Calculations on tetragonal MgC2(100) surface (space group P42/mnm) (7.8 Å thick) with r²SCAN yield a calculated band gap of 2.69 eV.

Calculations on trigonal NbHf3C2Si2 (space group P3m1) with optB88-vdW yield a calculated band gap of 0.00 eV.

With PBEsol, we obtain for tetragonal Sc4CSe3 (space group I4/mmm) a calculated band gap of 0.00 eV.

Calculations on orthorhombic Rh2Ta (space group Cmmm) with HSE06 yield a calculated band gap of 0.00 eV.

With HISS, we obtain for tetragonal InPt4(100) surface (space group I4/m) (12.5 Å thick) a calculated band gap of 0.00 eV.

Calculations on trigonal Cu2RhSc3 (space group P-3m1) with HSE06 yield a calculated band gap of 0.00 eV.

With HISS, we obtain for the (11-20) surface of CoAu2AgIn (space group P3m1) (8.7 Å film) a calculated band gap of 0.00 eV.

Calculations on tetragonal ZnPd4Pt4(110) surface (space group I4/mmm) (11.6 Å thick) with r²SCAN yield a calculated band gap of 0.00 eV.

With HSE06, we obtain for tetragonal Cu5Pt4(001) surface (space group I4/mmm) (7.6 Å thick) a calculated band gap of 0.00 eV.

With LDA, we obtain for Hf6VSb2 (space group P-62m) a calculated band gap of 0.00 eV.

With r²SCAN, we obtain for tetragonal Cu9Ag(110) surface (space group P4/mmm) (3.7 Å thick) a calculated band gap of 0.00 eV.

With r²SCAN, we obtain for hexagonal PdSrSb(11-20) surface (space group P63/mmc) (9.0 Å thick) a calculated band gap of 0.00 eV.

With vdW-DF3-opt2, we obtain for rhombohedral Bi2S3 (space group R-3c) a calculated band gap of 1.16 eV. When Bi2S3 (orthorhombic, Pnma) is measured, the band gap is 1.3 eV.

Calculations on the (311) surface of L12 Pt3In (space group Pm-3m) (7.2 Å film) with HISS yield a calculated band gap of 0.00 eV. Experimentally, bulk Pt3In (Cu3Au type, Pm-3m) has a band gap of 0 eV (a metal, no gap).

With PBEsol, we obtain for rhombohedral ZnCu6(10-11) surface (space group R-3) (8.5 Å thick) a calculated band gap of 0.00 eV.

With HSE12, we obtain for monoclinic In2CdCu2Se5 (space group Cm) a calculated band gap of 0.91 eV.

With vdW-DF2, we obtain for In8AsP2Sb5 (space group Cm) a calculated band gap of 0.00 eV.

With PBEsol+DMFT, we obtain for rhombohedral Co3FeN (space group R-3m) a calculated band gap of 0.00 eV.

Calculations on monoclinic YLaO3 (space group C2/m) with HISS yield a calculated band gap of 6.20 eV.

Calculations on monoclinic FeCa2N2(001) surface (space group C2/m) (5.6 Å thick) with HSE06 (remark: not the ground state) yield a calculated band gap of 0.00 eV.

Calculations on tetragonal Sr4Sb2N(100) surface (space group I4/mmm) (7.5 Å thick) with r²SCAN+SOC yield a calculated band gap of 0.00 eV.

With HSE12, we obtain for the (100) surface of RuAl2 (space group Fddd) (3.5 Å film) a calculated band gap of 0.00 eV. In the lab, bulk RuAl2 (Fddd) shows a band gap of 0.3 eV (polycrystal, 95% dense, Arrhenius fit of resistivity above 500 K).

Calculations on a (110) film of Co2GaAl (about 8 Å thick, with Mn for the outermost Al) with HSEsol yield a calculated band gap of 0.00 eV.

With optPBE-vdW, we obtain for tetragonal CoMn2Cr(110) surface (space group P4/mmm) (8.1 Å thick) (remark: doubtful) a calculated band gap of 0.00 eV.

Calculations on trigonal NiCo2Si3(11-20) surface (space group P-3m1) (7.8 Å thick) with r²SCAN yield a calculated band gap of 0.00 eV.

With HSE06, we obtain for rhombohedral WSeO6 (space group R-3) a calculated band gap of 2.74 eV.

Calculations on monoclinic CuLaBaS3(010) surface (space group P21/m) (8.1 Å thick) with AM05 yield a calculated band gap of 1.62 eV.

Calculations on tetragonal Al2PdZr2(100) surface (space group P4/mbm) (12.9 Å thick) with HSE06 yield a calculated band gap of 0.00 eV.

Calculations on orthorhombic CuAsTe3 (space group Cmc21) with r²SCAN (remark: doubtful: the gap is so narrow that the bands may be crossed or inverted) yield a calculated band gap of 0.09 eV.

Calculations on cubic InCa3O (space group Pm-3m) with LDA yield a calculated band gap of 0.00 eV.

Calculations on a thin (10-10)-oriented layer of La2GdO3 (with a thickness of about 9 Å, orientation given in the ordered crystal's own axes) with r²SCAN yield a calculated band gap of 0.00 eV.

Calculations on the (001) surface of MgZn3O4 (space group C2/m) (11.1 Å film) with HSEsol yield a calculated band gap of 3.21 eV. As measured, MgZn3O4 (alloy, P63mc) has a band gap of 3.83 eV (film, optical absorption).